When the (110) surface of MnGe (P213) is calculated with DFT-r2SCAN, the work function Φ is 4.68 eV. We ran DFT-HSE06 on Sr2NbMoO6 (I4/m) and found that its calculated Eg is 1.88 eV. When PdIn2Se4 (P21/c) is calculated with r2SCAN+rVV10, the density is 5.65 g/cm³, the decomposition energy ΔEd (compound minus competing phases) is 72 meV atom⁻¹ and the cohesive energy Ec is 3.45 eV/atom. Measurements on Ni2Fe (alloy, Fm-3m) find a saturation moment per atom of 1.444 μB (2 K, SQUID). When orthorhombic Ni2Fe (Cmmm) is calculated with DFT-r2SCAN, the magnetic moment is 1.47 μB per atom. When triclinic NbNiAg3O5 (P-1) is calculated with r2SCAN+U, the V/N is 13.4 Å3/atom. When orthorhombic SnAl2CdAs4 (Pmn21) is calculated with r2SCAN+rVV10, the V/N is 25.1 Å3/atom. When rhombohedral S (R-3) is calculated with DFT-HSE06, the calculated min. direct gap is 3.10 eV. We ran DFT-PBEsol on tetragonal CoCaN (P42/mmc) and found that its incompressibility is 117 GPa.